Within hybrid DFT (HSE06), In4LaY in F-43m (remark: without LO-TO splitting) is found to have a top zone-centre optical mode of 202 cm-1.
Within DFT (PBEsol), KNaZn2P2 in P-3m1 is found to have a lowest zone-centre optic mode frequency (negative when imaginary) of 62.70 cm-1.
Ir2RhAl3 in Cmmm (ε_biax = +1% in the (001) plane) was studied in SCAN+rVV10, where its atomic volume equals 13 Å^3/atom.
MgTa2O6 in C2/m was studied in hybrid DFT (HSE06) (remark: doubtful), where its orientationally averaged effective hole mass (harmonic average) equals 2.465 m_e.
Ca2Rh3Ni2B4 in Fmmm was studied in DFT (PBEsol), where its Θ_D (elastic) equals 502.0 K.
Within DFT (r2SCAN), SrIrZn2 in R3m (ε_biax = -3% in the (0001) plane) is found to have an atomic volume of 21 Å^3/atom.
Within DFT (PBEsol), Ca4SeS2Te in Pmmm is found to have a lowest zone-centre optic mode frequency (negative when imaginary) of 73.90 cm-1, a relative permittivity ε_r (electronic contribution, averaged over directions) of 5.829 and a long-wavelength index of refraction (isotropic average) of 2.414.
Sc2NbZn in P4/mmm was studied in DFT (r2SCAN) (remark: without LO-TO splitting), where its top zone-centre optical mode equals 224 cm-1.
Within hybrid DFT (HSE06), La2PtZn in Amm2 is found to have a transverse sound velocity v_t of the polycrystalline aggregate of 1.274 km s⁻¹ and a Θ_D (elastic) of 142.9 K.
Fe2O5 in C2/m was studied in PET-OMat-S (machine-learned potential) (remark: not the ground state), where its shear modulus (VRH average) equals 28.41 GPa, its modulus of elasticity (Hill average) equals 74.48 GPa, its polycrystalline Poisson's ratio ν (Hill average) equals 0.310, its polycrystalline longitudinal sound velocity equals 5.239 km s⁻¹, its transverse sound velocity v_t of the polycrystalline aggregate equals 2.747 km s⁻¹ and its Θ_D (elastic) equals 398.7 K.
SbAsSSe2 in C2/m was studied in optB88-vdW, where its atomic volume equals 25 Å^3/atom.
PbGe2Si7 in R3m was studied in hybrid DFT (HSE06), where its density of states within about 0.2 eV of the Fermi energy equals 0.070 states/eV per atom.
Within hybrid DFT (HSE06), Nb2GaAl3 in R-3m is found to have a lowest zone-centre optic mode frequency (negative when imaginary) of 92.85 cm-1.
AuPS2 in Cm was studied in r2SCAN+D3(BJ), where its cell parameter a equals 11.53 angstrom, its b-axis lattice constant equals 3.589 angstrom, its c-axis lattice parameter equals 4.298 angstrom, its mass density equals 5.603 g/cm³, its mean distance to the closest neighbouring atom equals 2.090 angstrom and its average nearest-neighbor distance for sulfur atoms equals 2.028 angstrom.
Within hybrid DFT (HSE06), nickel disilicide (NiSi2) in Fm-3m ((110) plane strained biaxially by +2.25%, remaining dimensions unchanged) is found to have a density of states within about 0.2 eV of the Fermi energy of 0.244 states/eV per atom, a Fermi velocity averaged over the Fermi surface of 7.871 10⁵ m/s, a strain energy per atom of 14.74 meV atom⁻¹ and a mean in-plane normal stress in the tension-positive convention of 7.812 GPa.
Nb2IrCu in P4/mmm was studied in WC, where its atomic volume equals 15 Å^3/atom.
Li2AgAuTiS4 in I222 was studied in rev-vdW-DF2, where its atomic volume equals 20 Å^3/atom.
TiPdIrAu in I-4m2 was studied in DFT (PBEsol), where its atomic volume equals 15 Å^3/atom.
B2 ScZn was studied in r2SCAN+SOC, where its heat of formation equals -0.4 eV per atom. In experiments on it, the formation enthalpy is -83 kJ/mol (298 K, high-temperature direct synthesis calorimetry).
Within DFT (r2SCAN), Mg5ZnO6 in P-6m2 (at 4 GPa) is found to have an average κ_L at 300 K of 35.23 W/(m·K), a lattice thermal conductivity κ_⊥ (normal to c) at 300 K of 33.87 W/(m·K), a c-axis κ_lat at 300 K of 37.97 W/(m·K) and a κ_l,avg (300 K, no isotope scattering) of 37.02 W/(m·K).
C11b Ti2Pd was studied in MACE-MPA-0 (machine-learned potential), where its atomic volume equals 16 Å^3/atom. Experiment gives it a volume of 16.00 Å³/atom (diffraction).
Within PET-MAD-S 1.6 (machine-learned potential), TiCuAl3 in P3m1 is found to have a shear modulus (VRH average) of 60.33 GPa, a modulus of elasticity (Hill average) of 151.7 GPa, an elastic stiffness c11 of 181.7 GPa, an elastic stiffness c12 of 72.97 GPa, an elastic stiffness c13 of 56.98 GPa and an elastic stiffness c33 of 201.7 GPa.
Within GAM, Rh3Ge2 in P-3m1 is found to have a density of states within about 0.2 eV of the Fermi energy of 0.301 states/eV per atom.
Within SevenNet-l3i5 (machine-learned potential), ZrSnO4 in C2/c is found to have a heat of formation of -2.4 eV per atom.